DFT (PBEsol) predicts that β-NbPt3 (external pressure of 10 GPa) has a mean atomic volume of 14.9 A^3/atom. In the lab, NbPt3 (P21/m) at ambient pressure shows a volume of 15.35 Å³/atom (diffraction). r²SCAN+D3(BJ) gives C11H17NSe3 (P1) a mean atomic volume of 10.3 A^3/atom. DFT (PBEsol) predicts that Ba2Cu2AsSbF2 (P4mm) has a mean atomic volume of 21.1 A^3/atom. DFT (PBEsol) gives Sr4Pd2Au (R-3m) (R-3m configuration, 100% heteroatomic pairs) a mean atomic volume of 29.0 A^3/atom. DFT (PBEsol) predicts that In5Bi3S3 (Pmm2) has a mean atomic volume of 34.8 A^3/atom. PET-MAD-S 1.6 (machine-learned potential) gives InAl2 (P-3m1) ((0001) plane strained biaxially by -2%) a mean atomic volume of 18.9 A^3/atom. DFT (PBEsol) predicts that B5Al3PSb7 (Pmm2) (-0.8% uniaxial strain along [100]) has a mean atomic volume of 20.8 A^3/atom. DFT (r2SCAN) predicts that Ag5Sn2 (P-1) ((010) plane strained biaxially by -0.8%) has a mean atomic volume of 19.3 A^3/atom. DFT (r2SCAN) gives ordered Cd0.25Hg0.75S (R3m) (+1.2% uniaxial strain parallel to [11-20]) a mean atomic volume of 26.1 A^3/atom. PET-MAD-S 1.6 (machine-learned potential) predicts that K4Au4SnGe (C2) has a mean atomic volume of 28.1 A^3/atom. hybrid DFT (HSE06) gives Li2SiTeO6 (R3) a mean atomic volume of 9.9 A^3/atom. r²SCAN+D3(BJ) predicts that C3H5NS2 (P-1) has a mean atomic volume of 10.9 A^3/atom. As measured, it has a volume of 11.34 Å³/atom (120 K, diffraction). DFT (PBEsol) gives Ba3Sr3Ir3Al2Ga (Cm) (+0.8% uniaxial strain parallel to [010]) a mean atomic volume of 33.6 A^3/atom. r²SCAN+D3(BJ) gives FeNb2S6 (Cm) (Cm configuration, 67% heteroatomic pairs) a mean atomic volume of 18.2 A^3/atom. DFT (PBEsol) gives Ca4Ag3Ge (R-3m) (external pressure of 4.5 GPa) a mean atomic volume of 21.8 A^3/atom. Stillinger-Weber (force field) predicts that HgS (P3m1) has a mean atomic volume of 25.1 A^3/atom. When HgS (F-43m) is measured, the volume is 25.05 Å³/atom (diffraction). hybrid DFT (HSE06) gives BaLa2SnO6 (R-3) a mean atomic volume of 16.9 A^3/atom. HSE12 predicts that TaAuGa2 (P4/mmm) has a mean atomic volume of 16.1 A^3/atom. DFT (r2SCAN) predicts that V2WFe2 (R-3m) (remark: doubtful) has a mean atomic volume of 13.1 A^3/atom. optB88-vdW gives fluorite-type PtSn2 ((111) plane strained biaxially by -0.75%) a mean atomic volume of 23.3 A^3/atom. In experiments on unstrained PtSn2 (Fm-3m), the volume is 22.19 Å³/atom (diffraction). DFT (r2SCAN) gives Ti2NbCu12 (I4/m) (at 10 GPa) a mean atomic volume of 11.8 A^3/atom. HISS predicts that FeMn2PtNi4 (Pmmm) (remark: not the ground state) has a mean atomic volume of 13.3 A^3/atom. r²SCAN+rVV10 predicts that WAs2 (C2/m) has a mean atomic volume of 16.2 A^3/atom. PET-OMat-S (machine-learned potential) predicts that Ni2Au4Cu3Sn3 (P3m1) has a mean atomic volume of 17.4 A^3/atom.